DFT results

LaNaO4V (I4mm, no. 107), ISPIN = 1 by DFT (PBE) -> calculated band gap 0.0 eV
ordered Hg0.25Zn0.75S (P-4m2, no. 115), +2.4% equibiaxial strain in (001), other strain components zero by DFT (PBEsol) -> calculated band gap 1.0 eV
WSeTe, sheet, +4.5% biaxial strain in its plane by DFT (PBE) -> lowest optical phonon at the zone centre (negative if imaginary) 131.9 cm⁻¹
FeIP (Pmn2_1, no. 31) by DFT (PBE) -> electron effective mass 1.60 m_e
Ge3Hf2O10 (C2/m, no. 12) by MACE-MPA-0 (machine-learned potential) -> lowest optical phonon at the zone centre (negative if imaginary) -246.7 cm⁻¹
ordered Ga0.5Al1.5O3 (Cm, no. 8), uniaxial strain ∥ [001]: +0.8% by DFT (PBE) -> electron effective mass 0.35 m_e
MnP-type PdSn, (010) in-plane biaxial strain of +1% by MACE-MPA-0 (machine-learned potential) -> volume 20 Å³/atom [measured: unstrained PdSn (Pnma): volume = 18.74 Å³/atom (diffraction)]
In4PAsSb2 (R3m), +2% biaxial strain in the (0001) plane, other dimensions held by r2SCAN+rVV10 -> calculated band gap 0.0 eV
SnTi (P-6m2, no. 187) by DFT (PBEsol) -> density of states within about 0.4 eV of the Fermi level 1.335 states/eV per atom
HgMnSe2 (Cm, no. 8), uniaxial strain ∥ [001]: +1% by DFT (PBE) -> magnetic moment 0.0 μB/atom
AsIn3Sb2 (I-4m2, no. 119) by DFT (PBE) -> lowest optical phonon at the zone centre (negative if imaginary) 37.60 cm⁻¹
BrLa5Pb3 (P6_3/mcm, no. 193) by PET-OMat-S (machine-learned potential) (remark: without LO-TO splitting) -> highest zone-center phonon 154 cm-1
C3PbSi3Sn (P3m1, no. 156) by PET-OMAD-S (machine-learned potential) -> lowest optical phonon at the zone centre (negative if imaginary) 24.09 cm⁻¹
wurtzite aluminum arsenide (P6_3mc, no. 186), +3.6% equibiaxial strain in (10-10), other strain components zero by DFT (PBEsol) (remark: without LO-TO splitting) -> highest zone-center phonon 332 cm-1 [measured: unstrained AlAs (zinc blende, F-43m): highest zone-centre phonon = 363 cm⁻¹ (Raman)]
Hf2MoN4Nb (P3m1, no. 156) by DFT-LDA -> formation energy -1.4 eV/atom
rutile-type zirconia by DFT (PBEsol) -> bulk modulus 211 GPa [measured: ZrO2 (phase not stated): bulk modulus = 212 GPa]
AuCl4Ga (C2/m, no. 12), under an applied pressure of 1 GPa by PBE+D3(BJ) (remark: doubtful) -> hole mass (harmonic mean over directions) 2.897 m_e
AgCdCu2 (P4/mmm, no. 123) by DFT (PBE) (remark: doubtful: it relaxed to a cell whose proportions differ from the given one's by over 8%) -> formation energy 0.0 eV/atom
TaCo6Ge6 (P6/mmm) by SevenNet-0 (machine-learned potential) (remark: without LO-TO splitting) -> highest zone-center phonon 296 cm-1
TiO2-II (Pbcn), -0.5% uniaxial strain along [001] by r2SCAN meta-GGA (remark: without LO-TO splitting) -> highest zone-center phonon 824 cm-1 [measured: unstrained TiO2 (rutile, P42/mnm): highest zone-centre phonon = 826 cm⁻¹ (Raman-active B2g mode)]
potassium lutetium tetrafluoride (R-3m, no. 166) by DFT (PBEsol) (remark: doubtful) -> hole mass (harmonic mean over directions) 3.594 m_e
ordered AlP0.25As0.75 (Amm2, no. 38), (001) in-plane biaxial strain of +1.5% by DFT (PBE) -> longest distance from Al to its first shell of neighbours 2.499 Å, strain normal to the (001) plane -1.450 %
Ni5Pt3Si4 (P3m1, no. 156), (10-10) in-plane biaxial strain of +2.25% by PET-OMat-S (machine-learned potential) -> volume 13 Å³/atom
tin selenide (P6_3/mmc, no. 194) by r2SCAN meta-GGA (remark: without LO-TO splitting) -> highest zone-center phonon 151 cm-1